First-principles data

At the r2SCAN0+SOC level, Ga4AlP3As2 (Cm) shows a calculated widest DOS gap near the Fermi level E_F of 2.858 eV and a calculated occupied-unoccupied gap of 2.858 eV.

According to HSE06, a neutral N interstitial in YSc6GaN8 (Pmm2) (32-atom cell) has a calculated widest DOS gap near the Fermi level E_F of 0.506 eV and a calculated occupied-unoccupied gap of 0.000 eV.

At the HSE06+D3(BJ) level, In₄Ga₂Te₃Se₃ (P3m1, #156) shows a calculated widest DOS gap near the Fermi level E_F of 0.956 eV and a calculated occupied-unoccupied gap of 0.956 eV.

According to LDA, CaSnN2 (I-42d) has a calculated widest DOS gap near the Fermi level E_F of 1.575 eV and a calculated occupied-unoccupied gap of 1.575 eV. In experiments on CaSnN2 (R-3m), the band gap is 2.3 eV (UV-vis diffuse reflectance).

According to r2SCAN, a neutral selenium interstitial (Seᵢ) in Sr₃SeF₃ (R3̄, #148) (28-atom host supercell) has a calculated widest DOS gap near the Fermi level E_F of 1.917 eV and a calculated occupied-unoccupied gap of 0.867 eV.

According to mTASK, a cobalt dopant on a zinc site (Co_Zn) (site 1 of 2) in α-zinc orthovanadate (1 in every 6 substituted) has a calculated widest DOS gap near the Fermi level E_F of 2.159 eV and a calculated occupied-unoccupied gap of 2.159 eV. Measurements on undoped Zn3V2O8 (Cmce) find a band gap of 2.96 eV (powder, UV-vis absorption edge with integrating sphere).

According to DD-r2SCANH, a selenium dopant on a chlorine site (SeCl) (site 2 of 3) in YBiCl₆ (C2, #5) (1 in every 24 substituted) (remark: doubtful) has a calculated widest DOS gap near the Fermi level E_F of 3.394 eV.

At the M08-HX level, a neutral As vacancy (site 3 of 4) in Ga2AlPAs2 (P3m1) (48-atom cell) shows a calculated widest DOS gap near the Fermi level E_F of 0.785 eV and a calculated occupied-unoccupied gap of 0.000 eV.

According to r2SCANh, In₇PAs₆ (P1, #1) has a calculated widest DOS gap near the Fermi level E_F of 0.648 eV and a calculated occupied-unoccupied gap of 0.648 eV.

At the DD-r2SCANH level, zinc molybdate (ZnMoO₄) (P2/c, #13) shows a calculated widest DOS gap near the Fermi level E_F of 4.011 eV and a calculated occupied-unoccupied gap of 4.011 eV. As measured, ZnMoO4 (P2/c) has a band gap of 3.22 eV (wolframite).

At the HSE06 level, Al substituting for Sn (site 4 of 4) in Pb2Sn4S3Se3 (P3m1) (1 in 12) shows a calculated widest DOS gap near the Fermi level E_F of 0.526 eV and a calculated occupied-unoccupied gap of 0.000 eV.

At the HSE06 level, a neutral lithium-on-sodium antisite defect (LiNa) in NaLiMnS₂ (P1, #1) (30-atom host supercell) shows a calculated widest DOS gap near the Fermi level E_F of 3.534 eV, a calculated occupied-unoccupied gap of 3.534 eV, a total spin magnetic moment of the cell of 0.000 μ_B and a highest spin magnetic moment among all atomic sites of 4.235 μ_B.

According to HSE06, a neutral Pd-on-Mn antisite in MnPdO4 (C2/m) (36-atom cell) (remark: not the ground state) has a calculated widest DOS gap near the Fermi level E_F of 2.684 eV, a calculated occupied-unoccupied gap of 2.684 eV, a total spin magnetic moment of the cell of 15 μ_B and a highest spin magnetic moment among all atomic sites of 2.830 μ_B.

At the LDA level, a neutral lead-site vacancy (VPb) in InPb₂I₅ (Fmmm, #69) (32-atom host supercell) shows a calculated widest DOS gap near the Fermi level E_F of 1.583 eV and a calculated occupied-unoccupied gap of 0.000 eV.

At the DD-PBE0 level, InGa₄BAs₆ (P4̄m2, #115) shows a calculated widest DOS gap near the Fermi level E_F of 0.656 eV and a calculated occupied-unoccupied gap of 0.656 eV.

At the r2SCAN level, a neutral S-on-Se antisite (site 3 of 3) in Cd6S2Se3Te (Pm) (24-atom cell) shows a calculated widest DOS gap near the Fermi level E_F of 0.778 eV and a calculated occupied-unoccupied gap of 0.778 eV.